First-principles data

compound, symmetry, case, method, remark, result, measured
Ga6AsSb5, Cm, -0.5% biaxial strain in the (001) plane, r²SCAN, -, "calculated direct gap Eg,dir 0.151 eV", -
tetragonal Ca-Ni-Al compound CaNi4Al8, "I4/mmm, No. 139", -, PBE, -, cell length a 8.608 Å; unit cell dimension c 5.093 Å, -
monoclinic ordered PbSe0.75Te0.25, "C2/m, No. 12", -, PBEsol, doubtful, hole effective mass (harmonic mean over directions) 0.101 m_0, -
olivine lithium manganese phosphate, -, +3% uniaxial strain along [001], PBEsol+U, not the ground state, net spin moment 0.71 μ_B/atom, -
rhombohedral lithium bismuth niobium oxide Li2BiNbO6, "R3, No. 146", -, PBEsol, -, CBM effective mass 0.75 m_0, -
cubic barium zirconium titanium oxide Ba2ZrTiO6, "Fm-3m, No. 225", "+2% biaxial strain in the (001) plane, other dimensions held", PBEsol, without LO-TO splitting, highest-frequency Γ mode without LO–TO splitting 735 cm⁻¹, -
monoclinic Ni-Au-In compound NiAuIn2, "P2/m, No. 10", -0.75% biaxial strain in the (100) plane, PET-OMat-S (machine-learned potential), -, E_strained − E_unstrained 0.662 meV atom⁻¹; mean in-plane stress σ∥ (positive = tensile) -0.712 GPa, -
cubic niobium arsenide, "Fm-3m, No. 225", -, PBE, -, DOS near EF (about ±0.2 eV) 0.926 states/eV per atom; mean Fermi velocity ⟨vF⟩ 5.190 10⁵ m/s; total energy with respect to the I41md structure 445.0 meV atom⁻¹, -
Ca4ZnBi, P4mm, -, PET-MAD-S 1.6 (machine-learned potential), -, Voigt–Reuss–Hill shear modulus 17.91 GPa; VRH Young's modulus 44.10 GPa; stiffness matrix element C11 40.48 GPa; stiffness matrix element C12 17.44 GPa; stiffness matrix element C13 17.99 GPa; stiffness matrix element C33 63.16 GPa, -
cubic rubidium calcium fluoride, "Pm-3m, No. 221", -, WC, -, calculated energy gap 6.52 eV, band gap 10.9 eV
Cr3Si-type trimolybdenum silicide, -, -, PBEsol, -, average volume per atom 14.3 A^3/atom, volume 14.58 Å³/atom (diffraction)
orthorhombic barium scandium niobium oxide Ba2ScNbO6, "Amm2, No. 38", -, PBE, -, crystal density 5.774 g/cm3; mean nearest-neighbor separation 2.151 Å; cell length a 8.321 Å; unit-cell edge length b 5.916 Å; unit cell dimension c 5.942 Å; mean distance between the niobium site and the 6 closest atoms 2.052 Å, -
rhombohedral lanthanum scandium aluminum oxide LaScAl2O6, "R32, No. 155", -, r²SCAN, -, hole effective mass (harmonic mean over directions) 1.000 m_0, -
hexagonal tantalum titanium nitride TaTiN2, "P-6m2, No. 187", -, PET-OMAD-S (machine-learned potential), without LO-TO splitting, highest-frequency Γ mode without LO–TO splitting 613 cm⁻¹, -
rhombohedral ordered AlP0.25As0.75, "R3m, No. 160", on the lattice of Ga4PAs3, PET-OMat-S+D3(BJ) (machine-learned potential), -, lowest zone-centre optic mode frequency (negative when imaginary) 57.79 cm⁻¹, -
trigonal Cd2 Pb1 S1 Se2, "P-3m1, No. 164", +1.2% biaxial strain in the (0001) plane, PBE, -, E_strained − E_unstrained 1.947 meV atom⁻¹; mean in-plane stress σ∥ (positive = tensile) 1.047 GPa, -
tetragonal Hf-Cd compound HfCd, "P4/nmm, No. 129", -, PBE, -, ΔEf -0.08 eV per atom, -
KLi2Mn6O12, P-3, -, PBE+U, -, net spin moment 1.00 μ_B/atom, -
Cs2ClBr, C2/m, "+1.6% biaxial strain in the (001) plane, other dimensions held", PBE, -, mean nearest-neighbor separation 3.609 Å; distance from bromine to the closest atom in its first coordination shell 3.643 Å; distance from bromine to the furthest atom in its first coordination sphere 3.728 Å, -
tetragonal sodium thulium oxide NaTmO2, "I41/amd, No. 141", "+3% biaxial strain in the (001) plane, other dimensions held", MACE-MPA-0 (machine-learned potential), -, E_strained − E_unstrained 20.38 meV atom⁻¹; mean in-plane stress σ∥ (positive = tensile) 7.522 GPa, -
rhombohedral Cl2 Li5 N1, "R-3m, No. 166", +1.5% uniaxial strain along [1-100], PBEsol+D3(BJ), -, "E_strained − E_unstrained 0.621 meV atom⁻¹; uniaxial stress (+ tensile, − compressive) 1.281 GPa", -
tetragonal Ge5 Pb1 Si4, "I-4m2, No. 119", -2% biaxial strain in the (001) plane, r²SCAN, -, E_strained − E_unstrained 8.433 meV atom⁻¹; mean in-plane stress σ∥ (positive = tensile) -2.996 GPa, -
In3AlN4, Pm, +1.5% biaxial strain in the (100) plane, r²SCAN, -, distance from nitrogen to the furthest atom in its first coordination sphere 2.252 Å; out-of-plane strain ε⊥ for the (100) orientation -1.066 %, -
rhombohedral scandium bismuth aluminum oxide ScBiAl2O6, "R3, No. 146", +0.8% uniaxial strain along [1-100], PBE, -, cell length a 5.300 Å; unit cell dimension c 13.35 Å; crystal density 6.230 g/cm3; mean nearest-neighbor separation 1.972 Å; distance from oxygen to the closest atom in its first coordination shell 1.883 Å; distance from oxygen to the furthest atom in its first coordination sphere 2.353 Å, -